Computed values

At the r²SCAN level, L12 HoAl₃ shows an electrical resistivity at 300 K of 7.6 μΩ-cm.
According to r²SCAN, LiTi2N3 [Immm] has a density ρ of 4.31 g/cm3 and a cohesive energy Ec of 5.83 eV atom⁻¹.
According to PBE, Sc₂TiSb₃ [R3̄m] has a density ρ of 5.68 g/cm3, an energy relative to competing phases of 22 meV atom⁻¹, a cohesive energy Ec of 4.37 eV atom⁻¹ and a total DOS at the Fermi energy of 0.60 per eV per atom.
According to r²SCAN, NaNbO₂ [P6₃/mmc] has an atomic volume of 10.9 Å³ per atom. When it is measured, the volume is 11.01 Å³/atom (diffraction).
At the linear response in PBEsol level, Tl₂Cu₂Se₃ [I4/mmm] shows a dimensionless e-ph coupling constant of 0.58.
According to HSE06, YSiB3O8 [P21/c] has a calculated direct band gap of 7.19 eV.
According to vdW-DF-cx, Cs4Ag3Cl3 [R-3m] has an atomic volume of 37.1 Å³ per atom.
At the r²SCAN level, layered perovskite BaLa₄Ti₄O₁₅ shows a static k value of 85.2. As measured, it has a static permittivity of 46 (ceramic, microwave frequency).